Computed values

With r²SCAN, we obtain for trigonal C2 Si1 Ta1 Ti2 in #164 a lattice constant a of 3.082 Å and a lattice constant c of 17.81 Å. Calculations on Mo2Ir3Co3 in Amm2 with PBEsol+DMFT yield a largest lasting moment of a d shell in the paramagnet of 0.414 μB, a largest instantaneous moment of a d shell of 1.774 μB and a mass enhancement of the quasiparticles of 1.542. With GGA-PBEsol, we obtain for the (001) surface plane of orthorhombic intermetallic Nb3Ru in #63 (film 6.8 angstroms in thickness) a density of states within about 0.2 eV of the Fermi level of 1.006 states/eV per atom. Calculations on monoclinic potassium zinc telluride (K2ZnTe2) in #15 with BLYP yield a computed widest gap near the Fermi level of 2.080 eV and a computed gap between filled and empty levels of 2.080 eV. Experiment gives K2ZnTe2 (Ibam) a band gap of 3.0 eV (powder, optical). Calculations on Ni2CuSn4 in R-3m with PET-OMat-S (machine-learned potential) yield a volume of 19 Å³/atom. Calculations on the (100) surface plane of orthorhombic lanthanum yttrium phosphide (LaY4P5) in #71 (film 8.0 angstroms in thickness) with r2SCAN+SOC yield a surface energy of 1.5 J/m2. With r2SCAN+SOC, we obtain for tetragonal calcium rhodium phosphide (CaRhP) in #109 a density of states within about 0.2 eV of the Fermi level of 0.430 states/eV per atom. Calculations on half-Heusler HoPdBi with r²SCAN yield a volume of 25 Å³/atom.